{"compound": "YTaN2O", "space_group": "Pmc2_1", "method": "HSE12+SOC", "harmonic average of the effective mass of holes over crystal directions [m0]": 0.859, "Voigt–Reuss–Hill shear modulus [GPa]": 76.17, "Hill Young's modulus EH [GPa]": 201.2, "highest Γ-point phonon frequency of the simulation cell [cm⁻¹]": 917.0, "VRH Poisson's ratio": 0.321, "longitudinal acoustic velocity (polycrystalline average) [km/s]": 5.976}
{"compound": "Fe2B (diiron boride)", "space_group": "I4/mcm", "system": "boron-site gallium (Ga_B), 25% Ga doping", "method": "r²SCAN", "density of electronic states g(E) within roughly 0.4 eV on either side of the Fermi level [states/eV per atom]": 0.464, "spin polarization around the Fermi energy [%]": -45.43, "total spin magnetic moment of the cell [μ_B]": 18.76, "highest spin moment of any atom [μ_B]": 2.500}
{"compound": "MgYbGa4", "space_group": "P-6m2", "system": "(11-20)-oriented surface, slab thickness = 6.5 Å", "method": "r²SCAN", "remark": "doubtful: the cells may differ in a second way, such as a distortion that only some of them made, so their differences needn't come from the stated change", "work function [eV]": 4.09}
{"compound": "ordered Mg0.2Cd0.2Zn0.6Te", "space_group": "Imm2", "system": "(100)-oriented surface, slab thickness = 4.4 Å", "method": "HSE", "IP [eV]": 5.89}
{"compound": "ordered Hf1.5Zr0.5Rh", "space_group": "P4/mmm", "system": "(110)-oriented surface, slab thickness = 6.9 Å", "method": "r²SCAN", "mean nearest-neighbour distance [Å]": 2.757, "vertical distance between the film's topmost and bottommost nuclei [Å]": 4.801, "minimum nearest-neighbour distance [Å]": 2.650}
{"compound": "SrCaAg", "space_group": "C2/m", "system": "(110) surface, 12.1 Å film", "method": "r2SCAN+D3(BJ)", "work function [eV]": 2.50}
{"compound": "AuCuF6", "space_group": "P2_1/c", "method": "HSE", "remark": "doubtful", "conduction-band effective mass [m0]": 0.58}
{"compound": "CsCrTe2", "space_group": "R-3m", "method": "GGA-PBEsol", "Debye temperature ΘD from the average sound velocity [K]": 199.5}
{"compound": "V2O5 (vanadium pentoxide)", "space_group": "P2_1/c", "experiment": "V2O5 (phase not stated): optical gap = 2.2 eV (undoped)", "method": "HSE06+D3(BJ)", "computed width of the largest electronic gap close to EF [eV]": 3.708, "computed occupied-unoccupied gap [eV]": 3.708}
{"compound": "Ag3Sn", "space_group": "Cmcm", "method": "AM05", "remark": "doubtful", "density of electronic states g(E) within roughly 0.4 eV on either side of the Fermi level [states/eV per atom]": 0.305}
{"compound": "ordered CdS0.25Se0.25Te0.5", "space_group": "P-4m2", "method": "HSE", "computed width of the largest electronic gap close to EF [eV]": 1.337, "computed occupied-unoccupied gap [eV]": 1.337}
{"compound": "MgNb2Ir3", "space_group": "P4/mmm", "system": "(101)-oriented surface, slab thickness = 11.3 Å", "method": "r2SCAN+SOC", "work function [eV]": 4.17}
{"compound": "HfFeGe", "space_group": "I4/mmm", "system": "(100)-oriented surface, slab thickness = 3.7 Å", "method": "r²SCAN", "remark": "doubtful: it includes the strain energy of another functional's geometry", "γ_surf [J/m²]": 2.30}
{"compound": "TiMn4Sn", "space_group": "F-43m", "system": "neutral tin-on-titanium antisite (Sn_Ti), 24-atom supercell, referenced to the pure elements", "method": "r²SCAN", "remark": "doubtful: it includes the strain energy of another functional's geometry", "formation energy E_f [eV]": 2.73}
{"compound": "ordered In1.5Ga0.5S3", "space_group": "P1", "method": "HSE03", "strong-absorption onset (α = 10 μm⁻¹) [eV]": 3.603, "optical reflectance for 589 nm light [%]": 18.75, "refractive index at 589 nm": 2.527, "k at 589 nm": 0.021, "refractive index at 193 nm": 2.437, "k at 193 nm": 1.470}
{"compound": "MgHN", "space_group": "Ama2", "system": "(110)-oriented surface, slab thickness = 3.5 Å", "method": "HSE", "electron affinity χ [eV]": 2.11}
{"compound": "ordered AlP0.5As0.5", "space_group": "R-3m", "system": "(11-20)-oriented surface, slab thickness = 5.4 Å", "method": "r2SCAN+D4", "γ_surf [J/m²]": 1.09}
{"compound": "ordered GaAs0.75Sb0.25", "space_group": "I-42m", "system": "neutral antimony vacancy defect (v_Sb), 40-atom simulation cell", "method": "GGA-PBEsol", "remark": "doubtful: the moment doesn't fit the electron count, so bands are partly filled on this k-mesh", "total spin magnetic moment of the cell [μ_B]": 0.696, "highest spin moment of any atom [μ_B]": 0.039}
{"compound": "Y4SbBi3", "space_group": "P2/c", "system": "bismuth-site tellurium (Te_Bi) (site 3 of 3), 8.33% Te doping", "method": "r²SCAN", "remark": "doubtful", "density of electronic states g(E) within roughly 0.4 eV on either side of the Fermi level [states/eV per atom]": 0.168}
{"compound": "AgGaO2 (silver gallium oxide)", "space_group": "Pna2_1", "experiment": "band gap = 2.2 eV (powder)", "method": "DD-RSH-CAM", "computed width of the largest electronic gap close to EF [eV]": 3.031, "computed occupied-unoccupied gap [eV]": 3.031}
{"compound": "RbMnVCl6", "space_group": "P312", "system": "(11-20) surface, 9.5 Å film", "method": "HSE", "remark": "doubtful: the cells may differ in a second way, such as a distortion that only some of them made, so their differences needn't come from the stated change", "electron affinity χ [eV]": 5.13}
{"compound": "C54 TiSi2", "system": "K incorporated on the Ti sublattice, K doping level: 25%", "method": "r²SCAN", "density of electronic states g(E) within roughly 0.4 eV on either side of the Fermi level [states/eV per atom]": 0.474}
{"compound": "Ca3Ni4Cu4", "space_group": "I-42m", "system": "copper-site silver (Ag_Cu), 1 in every 12 substituted", "method": "BLYP", "density of electronic states g(E) within roughly 0.4 eV on either side of the Fermi level [states/eV per atom]": 0.647}
{"compound": "ordered Mg0.5Hg0.5S", "space_group": "Cm", "method": "MACE-MPA-0 (machine-learned potential)", "Voigt–Reuss–Hill shear modulus [GPa]": 17.07, "Hill Young's modulus EH [GPa]": 46.12, "VRH Poisson's ratio": 0.351, "longitudinal acoustic velocity (polycrystalline average) [km/s]": 3.947, "polycrystalline shear wave velocity [km/s]": 1.890, "Debye temperature ΘD from the average sound velocity [K]": 216.1}
{"compound": "Ba7LaBi2Se4", "space_group": "P1", "system": "distant pair", "method": "r2SCAN+SOC", "density of electronic states g(E) within roughly 0.4 eV on either side of the Fermi level [states/eV per atom]": 0.699}
{"compound": "RuNi2Cu", "space_group": "P4/mmm", "system": "(110)-oriented surface, slab thickness = 3.6 Å", "method": "BEEF-vdW", "remark": "doubtful: it includes the strain energy of another functional's geometry", "γ_surf [J/m²]": 2.16}
{"compound": "LaAuZnAs2", "space_group": "P3m1", "system": "neutral Zn vacancy, 45-atom cell, from the pure elements", "method": "GGA-PBEsol", "formation energy E_f [eV]": 0.78}
{"compound": "LiCdPSe4", "space_group": "I-4", "system": "neutral phosphorus vacancy defect (v_P), 35-atom simulation cell", "method": "HSE", "computed occupied-unoccupied gap [eV]": 1.108, "total spin magnetic moment of the cell [μ_B]": 1, "highest spin moment of any atom [μ_B]": 0.257}
{"compound": "ordered MgRh2Sn0.5Ge0.5", "space_group": "P4/mmm", "system": "neutral magnesium-on-tin antisite (Mg_Sn), 32-atom simulation cell", "method": "r²SCAN", "mean radial displacement of the defect's first coordination shell (positive outward) [Å]": -0.006, "maximum atomic displacement in the host lattice [Å]": 0.045}
{"compound": "CdHg2SSe2", "space_group": "Cmc2_1", "method": "r²SCAN", "volume per atom [Å3/atom]": 28.2}
{"compound": "FeRh3Al2", "space_group": "P4/mmm", "method": "GGA-PBEsol", "density of electronic states g(E) within roughly 0.2 eV on either side of the Fermi level [states/eV per atom]": 0.507, "spin polarization around the Fermi energy [%]": -65.44, "Voigt–Reuss–Hill shear modulus [GPa]": 101.5, "Hill Young's modulus EH [GPa]": 263.1, "elastic modulus C11 [GPa]": 311.7, "elastic modulus C12 [GPa]": 158.2}
{"compound": "Cu3AsS4", "space_group": "P-43m", "system": "sulfur-site fluorine (F_S), 1 in every 16 substituted", "method": "LDA", "remark": "doubtful: the average over energy may be far from the value at the Fermi level itself, and can even change the other way", "density of electronic states g(E) within roughly 0.4 eV on either side of the Fermi level [states/eV per atom]": 0.358}